First-principles data

Q: What does r²SCAN give for Pd9FeMn3Ti3 (P-3m1)?
A: The ρ_calc is 9.30 g/cm^3, the decomposition energy ΔE_d (compound minus competing phases) is 142 meV atom⁻¹, the crystal binding energy relative to isolated atoms is 4.51 eV atom⁻¹ and the electronic density of states at the Fermi level N(E_F) is 0.41 per eV per atom.

In the lab, PtFe (L1_0 tetragonal, P4/mmm) shows a bulk modulus of 231 GPa (300 K, high-pressure synchrotron powder XRD).
Q: What does r²SCAN give for PtFe (Imma)?
A: The bulk modulus is 219 GPa.

Q: What does HSE give for RuBiSiO5 (C2/c)?
A: The theoretical energy band gap is 2.20 eV.

Task: estimate the r²SCAN result for the (21-30) surface of Mg3BN3 (P63/mmc).
Answer: E_surf 1.23 J m⁻²

Task: estimate the r²SCAN result for Ta4CrSi3 (I4/mcm).
Answer: E_f -0.58 eV atom⁻¹

Task: estimate the r²SCAN result for CoKCsH3 (P-1) (remark: the magnetic order is undecided).
Answer: highest magnetic moment on any atom 1.05 μB, J_s 0.00 T, absolute value of the spin polarization at E_F 0.00 % and energy change from FM to the most stable non-FM ordering -3 meV per magnetic atom

Q: What does GGA-PBEsol give for ordered ScGa0.5Al0.5 (Fm-3m)?
A: The modulus of rigidity (G) is 39 GPa and the modulus of elasticity in tension is 101 GPa.

Task: estimate the r²SCAN+rVV10 result for Mn2GeTaSe6 (P21/m) (remark: the magnetic order is undecided).
Answer: net magnetization 0.40 Bohr magnetons per atom